Crystal, Space group, System, experiment, Method, Remark, Result
Ge2O8SiSn, Cmmm, -, -, PBEsol, without LO-TO splitting, highest optical phonon frequency at Γ 833 1/cm
GeSi7, P-4m2, -, -, PBE, -, computed direct band gap 0.696 eV
AuMg3, P6_3/mmc, at the lattice parameters of AuHg3, -, r2SCAN+D4, doubtful, N(E) within ~0.2 eV of E_F 0.384 states/eV per atom
MoTe4Zr, P2/m, -, -, r2SCAN+rVV10, doubtful: it includes the strain energy of another functional's geometry, formation enthalpy -0.52 eV atom⁻¹
CsMnF5, Pmc21, -, -, PBE+U, -, net magnetization 0.43 Bohr magnetons per atom
Pb4SSeTe2, Pm, -, -, LDA, doubtful: it includes the strain energy of another functional's geometry, formation enthalpy -0.40 eV atom⁻¹
NaNbO3, R3m, "+1.6% strain along [0001], no Poisson relaxation", -, PBEsol, -, mean NN distance 2.001 Å; shortest Na nearest-neighbour distance 2.516 Å; distance from Na to its farthest first-shell neighbor 2.516 Å
Al2NbRu3, P4/mmm, -, -, BLYP, -, N(E) within ~0.2 eV of E_F 0.391 states/eV per atom
Al2LaO6Y, Imm2, +1.5% biaxial strain parallel to (001), -, PBE, -, V/N 11.0 Å^3/atom
Ba2F9FeGa, P2_1, -, -, r2SCAN, -, net magnetization 0.31 Bohr magnetons per atom
TaNbCo6, P-6m2, -, -, LDA, -, formation enthalpy -0.32 eV atom⁻¹
ScGaAl2O6, R3, -, -, WC, doubtful: it includes the strain energy of another functional's geometry, formation enthalpy -2.89 eV atom⁻¹
CaCoCr4O8, F-43m, -, -, PBEsol, not the ground state, highest spin magnetic moment among all atomic sites 2.853 Bohr magnetons
AuI6InK2, P4/mmm, at p = 4 GPa, -, SevenNet-0 (machine-learned potential), -, V/N 36.6 Å^3/atom
NiSi2, Fm-3m, -2.25% strain applied along the [110] axis, -, GFN1-xTB (tight binding), -, E_strained − E_unstrained -2.488 meV per atom; tension-positive uniaxial stress 1.865 GPa
2H-CSi, -, -, volume 10.34 Å³/atom (diffraction), PBE, -, V/N 10.5 Å^3/atom
α-TiNBr, Pmmn, -1.5% biaxial strain in the (001) plane, -, LDA+U, -, computed direct band gap 1.002 eV
CdMgSTe, P3m1, +3% biaxial strain parallel to (0001), -, PET-OMAD-S (machine-learned potential), -, E_strained − E_unstrained 10.57 meV per atom; half-trace of the in-plane stress tensor (compression negative) 1.909 GPa
clinoenstatite (MgO3Si), P2_1/c, "+1.6% biaxial strain parallel to (010), zero out-of-plane strain", "unstrained MgO3Si (enstatite, Pbca): band gap 8.8 eV (300 K, normal-incidence specular reflectance)", PBEsol, -, computed direct band gap 4.534 eV
GeSi, Imm2, -, -, optB86b-vdW, -, V/N 21.9 Å^3/atom
CdCoO2, P4/mmm, -, -, revTPSS, not the ground state; doubtful: it includes the strain energy of another functional's geometry, formation enthalpy -0.64 eV atom⁻¹
AsIn6P5, C222, -, -, LDA, -, computed direct band gap 0.346 eV
HfLaNO2, Pmma, -, HfLaNO2 (Pnma): band gap 3.35 eV, r2SCAN, -, computed direct band gap 1.696 eV
HfO4Ti, Pmn2_1, -3.6% biaxial strain parallel to (010), "HfO4Ti (orthorhombic, Pbcn): optical gap 3.42 eV (nanostructure, nanocrystalline sputtered film, allowed indirect transition, optical transmission)", LDA, -, computed band-gap energy 3.74 eV